Computed values

| Crystal | Space group | System | Functional | Remark | Result | measured |
|---|---|---|---|---|---|---|
| NiVO₄ | C2/c | - | r²SCAN+U | - | cell volume per atom 11.2 Å^3/atom | - |
| KCuPtS₃ | P-31m | pair: Cu Pt | PET-MAD scaled to r²SCAN, in a cluster expansion on structures that the potential relaxed and DFT didn't | or higher | order–disorder transition temperature from an MLIP-based cluster expansion scaled to DFT 4000 K; T for full site disorder (MLIP-based CE, DFT-scaled) 4000 K | - |
| magnesium fluoride | Fd-3m | - | r²SCAN+rVV10 | - | theoretical energy gap 7.38 eV | MgF2 (P42/mnm): band gap 12.4 eV (reflectance) |
| Ga2AlTe3 | C2/m | - | r²SCAN+rVV10 | - | cell volume per atom 31.0 Å^3/atom | - |
| CsRbGd₂O₄ | P-6m2 | - | DFT-r2SCAN | - | cell volume per atom 18.4 Å^3/atom | - |
| Hg₁₃Te₂ | P-3m1 | - | r²SCAN+rVV10 | - | K_0 30 GPa | - |
| CuMg(OH)₃ | P2₁2₁2₁ | - | r²SCAN+U+rVV10 | - | net magnetization 0.00 μB/atom | - |
| MgNi₂Bi | Fm-3m | - | DFT-r2SCAN | - | modulus of rigidity (G) 30 GPa; modulus of elasticity in tension 81 GPa | - |
| In₂(CN₂)₃(11-20) surface | R-3c | - | DFT-r2SCAN | - | specific surface energy 0.59 J/m^2 | - |
| calcium telluride | P6₃/mmc | - | DFT-HSE06 | - | theoretical minimum direct band gap 2.88 eV; theoretical band gap with SOC 2.16 eV | CaTe (Fm-3m): optical gap 4.1 eV |
| CsTlTe₂ | C2/c | - | r²SCAN+rVV10 | - | Wulff-shape surface energy Σγ_hkl A_hkl/ΣA_hkl 0.27 J/m^2; fraction of the Wulff shape covered by the predominant {hkl} family 26 %; equilibrium morphology flatness 1.28; elongation of the Wulff shape 1.03; sphericity of the Wulff shape 0.93; formation energy of a 5 nm nanoparticle -0.583 eV atom⁻¹ | - |
| Sr₂Ca₇(O₂)(OH)₁₆ | C2/m | - | DFT-r2SCAN | - | net magnetization 0.00 μB/atom | - |
| NdGaCl4 | I41/amd | (112) surface | r²SCAN+rVV10 | 4f levels left out | E_vac − E_VBM 6.70 eV | - |
| YIrAl(101) surface | Pnma | - | DFT-r2SCAN | - | specific surface energy 1.39 J/m^2 | - |
| KNa₂Cu₃P₂ | R-3m | - | DFT-r2SCAN | - | net magnetization 0.00 μB/atom | - |
| Nb4WCN4 | C2 | - | DFT-r2SCAN | - | net magnetization 0.00 μB/atom | - |
| V₄Mn₅Co | P4/m | - | DFT-r2SCAN | - | maximum local moment m_max 2.80 Bohr magnetons; net magnetization 0.50 T; unsigned degree of spin polarisation at E_F 23 % | - |
| molybdenum ditelluride | P6₃/mmc | - | HSE06+D3 | - | ΔE_f -0.31 eV atom⁻¹ | MoTe2 (P21/m): formation enthalpy -84 kJ/mol (powder, 298.15 K, quoted from O'Hare and Hope) |
| magnesium orthovanadate | P4₃32 | - | r²SCAN+U | - | ΔE_f -2.76 eV atom⁻¹ | - |
| Pd₄AsS₇ | P2₁ | - | DFT-r2SCAN | - | net magnetization 0.00 μB/atom | - |
| MgBeAl₂Si₂N₆ | P2₁ | - | DFT-r2SCAN | - | cell volume per atom 10.0 Å^3/atom | - |
| Ti2Be3Ga | P63/mmc | - | DFT-r2SCAN | the magnetic order is undecided | net magnetization 0.41 μB/atom | - |
| Zn₄Se₃S | R3m | - | a hybrid's calculation of manganese's light (HSE06 ΔSCF on r²SCAN+U's structure, scaled to measurement) | - | Mn²⁺ emission energy 2.16 eV | - |
| Ba2Sr2HfZr3O12 | P21/c | O vacancy | r²SCAN, against HSE06's band edges | - | thermal ionisation energy of the V_O donor to the conduction band 0.63 eV | - |